{"formula": "monoclinic ordered TaMoS2.5Se1.5", "sg": "Pm", "xc": "DFT (LDA)", "remark": "doubtful: it includes the strain energy of another functional's geometry", "formation enthalpy [eV per atom]": -1.00}
{"formula": "rhombohedral ordered In0.5Ga0.5Se0.5Te0.5", "sg": "R3m", "xc": "RPBE+D3", "formation enthalpy [eV per atom]": -0.48}
{"formula": "CuAlCr2Se6", "sg": "R3", "xc": "MACE-MPA-0 (machine-learned potential)", "formation enthalpy [eV per atom]": -0.48}
{"formula": "AuInSe2", "sg": "P3m1", "xc": "SevenNet-l3i5 (machine-learned potential)", "formation enthalpy [eV per atom]": -0.27}
{"formula": "cubic Ni3Pd", "sg": "Fm-3m", "xc": "MACE-MPA-0 (machine-learned potential)", "formation enthalpy [eV per atom]": 0.12}
{"formula": "orthorhombic HoFeO3", "xc": "PBE+U", "formation enthalpy [eV per atom]": -2.90, "measured": "formation enthalpy -2.828 eV/atom (298.15 K, solid-state electrochemical cells and DSC)"}
{"formula": "FeCo3", "sg": "P-6m2", "xc": "MACE-MPA-0 (machine-learned potential)", "formation enthalpy [eV per atom]": 0.04}
{"formula": "cubic MoCd6", "sg": "Fm-3m", "xc": "MACE-MPA-0 (machine-learned potential)", "formation enthalpy [eV per atom]": 0.18}
{"formula": "monoclinic Sn2HfRuO6", "sg": "C2/m", "xc": "SevenNet-0 (machine-learned potential)", "formation enthalpy [eV per atom]": -1.73}
{"formula": "orthorhombic Zr2CN", "sg": "Pmmn", "xc": "revTPSS", "remark": "doubtful: it includes the strain energy of another functional's geometry", "formation enthalpy [eV per atom]": -1.50}
{"formula": "cubic MgLa4Mn", "sg": "F-43m", "xc": "DFT-PBE", "formation enthalpy [eV per atom]": 0.05}
{"formula": "2H-SiC", "sg": "P6_3mc", "xc": "SevenNet-l3i5 (machine-learned potential)", "formation enthalpy [eV per atom]": -0.27, "measured": "SiC (phase not stated): formation enthalpy -65.3 kJ/mol, or -0.338 eV/atom (298 K)"}